First-principles data

A silicon atom occupying an aluminum lattice site (4-fold site) in rhombohedral Al₂NP (R3m) (1 out of 26) was studied in GGA-PBE, where its calculated gap between the highest occupied and lowest unoccupied levels equals 0.000 eV and its calculated maximum bandgap in the neighbourhood of the Fermi energy equals 0.471 eV.
Within GGA-PBE, triclinic Sn₂Ge₅Si₅ (P1) is found to have a calculated gap between the highest occupied and lowest unoccupied levels of 0.086 eV.
Within MACE-MPA-0 (machine-learned potential), a two-dimensional crystal of Hf₃TeSe₂S₃ is found to have a formation energy per atom of -1.39 eV/atom.
Within revPBE, YSc2AlN4 (Cm) is found to have a mh* (harmonic average over directions) of 0.485 m_e.
Within PBE+D3(BJ), a sheet of BiSbSTe2 (R3m) (2 layers) is found to have a mh* (harmonic average over directions) of 0.801 m_e.
Within GGA-PBEsol, Sc substituting for Zr in ZrTa2C3 (P-3m1) (1 in 4) is found to have an average DOS within approximately ±0.4 eV of the Fermi level of 0.273 states/eV per atom.
rhombohedral MgPbSSe (R3m) was studied in LDA, where its mh* (harmonic average over directions) equals 0.253 m_e.
a (101̄0)-oriented 4H-SiC surface (10.7 Å slab, dangling bonds saturated with H) was studied in PBE0@PBE, where its E_vac − E_CBM equals 1.72 eV.
A neutral gallium vacancy in rhombohedral GaAlS₃ (R3c) (supercell size: 40 atoms, reference: pure elements) was studied in LDA (remark: doubtful: it includes the strain energy of another functional's geometry), where its energy of formation equals 4.82 eV.
Within GGA-PBEsol, Sc3In (Pm-3m) is found to have a V/N of 22.1 Å³/atom. As measured, Sc3In (P63/mmc) has a volume of 23.13 Å³/atom (diffraction).
Within GGA-PBE, PbFe2ZrO6 (R3) (remark: not the ground state) is found to have a unit cell dimension a of 5.509 Å and a unit-cell edge length c of 14.57 Å.
Within GGA-PBE, rhombohedral NbBSi₂ (R3m) is found to have an average DOS within approximately ±0.2 eV of the Fermi level of 0.406 states/eV per atom and a ⟨vF⟩ of 5.370 10⁵ m/s.
Within RPBE, rhombohedral Ga₂AlInO₆ (R3) (remark: doubtful) is found to have a mh* (harmonic average over directions) of 1.527 m_e.
trigonal Sn₂PbSeTe₂ (P3m1) was studied in GGA-PBEsol, where its calculated maximum bandgap in the neighbourhood of the Fermi energy equals 0.203 eV and its calculated gap between the highest occupied and lowest unoccupied levels equals 0.203 eV.
A neutral native aluminum interstitial in orthorhombic GaAl₂As₃ (Imm2) (supercell size: 30 atoms, reference: pure elements) was studied in PET-MAD-S 1.6 (machine-learned potential), where its energy of formation equals 2.76 eV.
Within PBE+D3(BJ), a neutral titanium antisite on the tellurium site (next to 2 Ti and 1 Zr) in monoclinic ZrTi₂SnTe₈ (P2/m) (supercell size: 24 atoms, reference: pure elements) is found to have an energy of formation of 1.89 eV.